Simulation summary

| Crystal | Space group | Case | measured | Method | Remark | Result |
|---|---|---|---|---|---|---|
| YSc2InN4 | #66 | - | - | DFT (PBEsol) | - | calculated density 5.915 g/cm^3; mean nearest-neighbour (NN) spacing 2.256 Å; cell length a 6.516 Å; cell length b 9.247 Å; unit cell dimension c 6.516 Å |
| VCo6Ge3Si3 | #183 | - | - | PET-OMat-S (machine-learned potential) | - | average volume per atom 12.3 Å3/atom |
| Mo2S3Se | - | nanosheet | - | DFT (PBEsol) | doubtful | ionization potential 5.57 eV |
| h-WO3 | #191 | under uniaxial strain of +1% in the [11-20] direction | WO3 (P6/mmm): band gap 2.81 eV (nanostructure, UV-vis diffuse reflectance) | GLLB-SC | - | calculated bandgap 2.08 eV |